Calculated properties

When cubic Laves phase CaNi₂ is calculated with PET-OMAD-S (machine-learned potential), the volume per atom is 14.7 Å³/atom. We ran MACE-MPA-0 (machine-learned potential) on Au1 Co1 In2 Li4 [#160] and found that its B0 is 52 GPa. We ran r²SCAN on Hf1 N3 Nb1 Zr1 [#107] (-1% biaxial strain parallel to (110)) and found that its perpendicular strain ε⊥ along the (110) normal is 0.418 %. We ran GGA-PBE on Ni3Pd [Cmmm] (at 16 GPa) and found that its longest Ni bond length in the first coordination shell is 3.040 angstrom and its relative volume change is -7.268 %. When Ga2Al4As3Sb3 [Cm] (+2.25% shear strain between [100] and [010]) is calculated with BLYP (remark: doubtful: the gap is so narrow that the bands may be crossed or inverted), the theoretical bandgap energy is 0.05 eV. When Ti3 Zn1 [#25] is calculated with WC, the volume per atom is 15.9 Å³/atom. When Al1 In1 O3 [#8] is calculated with GGA-PBE, the theoretical bandgap energy is 1.63 eV. When Th2Cu [I4/mcm] is calculated with r²SCAN (remark: without LO-TO splitting), the maximum zone-center phonon frequency (no LO-TO splitting) is 137 cm^-1. We ran LDA (VWN) on TiCoCu2 [P4mm] (at 6 GPa) and found that its D(EF) is 0.452 states/eV per atom. We ran GGA-PBE on La2 O6 Ru1 Ti1 [#123] and found that its D_calc is 6.972 g/cm3, its mean distance to the closest neighbouring atom is 2.117 angstrom, its unit-cell edge length a is 5.548 angstrom, its unit-cell parameter c is 4.045 angstrom and its avg. NN distance at the Ru site (6 neighbors) is 2.014 angstrom. We ran GGA-PBE on Cd2 S2 Se1 Zn1 [#156] (+2.25% (0001) biaxial strain, out-of-plane dimension fixed) and found that its theoretical bandgap energy is 0.71 eV. When F2 Nb1 S1 [#123] is calculated with GGA-PBEsol, the unit-cell edge length a is 4.052 angstrom, the unit-cell parameter c is 4.677 angstrom, the D_calc is 3.525 g/cm3 and the mean distance to the closest neighbouring atom is 2.104 angstrom. When Al1 As1 In1 P1 [#160] (-2% biaxial strain parallel to (0001)) is calculated with HSE06@PBE, the theoretical lowest direct bandgap is 1.479 eV. When MoSn3S8 [R-3m] is calculated with PW91 (remark: doubtful: it includes the strain energy of another functional's geometry), the ΔEf is -0.36 eV/atom. We ran r²SCAN on As1 Nb1 [#109] and found that its volume per atom is 17.7 Å³/atom. Experimentally, As1 Nb1 (I41md) has a volume of 17.39 Å³/atom (diffraction). We ran PET-OMat-S (machine-learned potential) on ordered FeGe₁.₅Si₀.₅ [#42] and found that its B0 is 128 GPa.